DFT results

HSE06+D3 gives TeSe (P1) (-0.5% uniaxial strain along [100]) a theoretical band gap of 1.37 eV. When unstrained Se0.5Te0.5 (alloy, P3121) is measured, the optical gap is 0.75 eV (approximate, nominal composition, optical absorption).
HSE gives TaRuW₂Mo₂ (I4/mmm) (in the unit cell of TaTiW₂Mo₂) a theoretical band gap of 0.00 eV.
SG4 predicts that Ba₅Ga₅Sn (P6̄m2) has a theoretical band gap of 0.00 eV.
GGA-PBEsol predicts that Ca₄PtAg (C2/c) has a theoretical band gap of 0.00 eV.
HSE gives cubic perovskite BaTiO₃ ((001) biaxial strain, ε = -2.4%) a theoretical band gap of 3.17 eV. Experimentally, unstrained BaTiO3 (Pm-3m) has a band gap of 3.41 eV (thermal gap from high-temperature equilibrium conductivity (above 600 C), conductivity minimum vs PO2).
TPSS predicts that NaBe₂Zn₂P₃ (R3m) (ordered, space group R3m, 67% unlike pairs) has a theoretical band gap of 0.51 eV.
GW (G0W0 from HSE06) gives Ge3SbO4F3 (P1) (on the lattice of Ge3PO4F3) a theoretical band gap of 4.67 eV.
HSE predicts that MgZnS2 (P-4m2) (+0.75% biaxial strain in the (001) plane) has a theoretical band gap of 3.72 eV.
HSE12s gives TaTi₇N₄ (P3m1) a theoretical band gap of 0.00 eV.
HSE predicts that BaSeF₆ (C2) has a theoretical band gap of 5.76 eV.
HSE gives Cd3Sn2Se2Te3 (C2/m) (-0.75% biaxial strain in the (001) plane) a theoretical band gap of 0.00 eV.
r²SCAN gives Rb₂TlLuCl₆ (P4/mmm) a theoretical band gap of 0.73 eV.
HSE predicts that TlRbSn2O3 (R-3m) (on the lattice of CsRbSn2O3) has a theoretical band gap of 1.29 eV.
GGA-PBEsol gives HgTe (F4̄3m) a theoretical band gap of 0.00 eV. Measurements on it find a band gap of 0.0 eV (zincblende, 298 K, zero-gap, direct).
GGA-PBEsol predicts that V5Pb (Cmmm) has a theoretical band gap of 0.00 eV.
AM05 gives Na₂AlH₅ (P4/mmm) ((110) biaxial strain, ε = +3.6%) a theoretical band gap of 1.66 eV.
r2SCAN-L gives stannite-type Cu₂HgSnS₄ a theoretical band gap of 0.00 eV. When Cu2HgSnS4 (I-42m) is measured, the band gap is 0.83 eV (powder, UV/Vis/NIR diffuse reflectance).
PBEsol+DMFT predicts that Fe3As2O8 (P-1) has a theoretical band gap of 2.20 eV.
DFT-LDA gives KBa₂BiO₅ (Immm) ((010) biaxial strain, ε = -0.5%) a theoretical band gap of 1.66 eV.
HSE gives Cu₃AsS₄ (Pc) a theoretical band gap of 0.00 eV. Experiment gives Cu3AsS4 (Pmn21) a band gap of 1.24 eV.
GGA-PBEsol predicts that ordered CdS₀.₄Se₀.₆ (I4/mmm) (uniaxial ε_[001] = -3.6%, ε⊥ = 0) has a theoretical band gap of 0.00 eV.
HSE gives Sr₂SnSb₂ (Immm) a theoretical band gap of 0.00 eV.
HSE gives In₂B₂NAs₃ (Amm2) (pressure: 6 GPa) a theoretical band gap of 0.00 eV.
HSE predicts that Pt3Si (C2/m) (+1.5% biaxial strain in the (001) plane) has a theoretical band gap of 0.00 eV.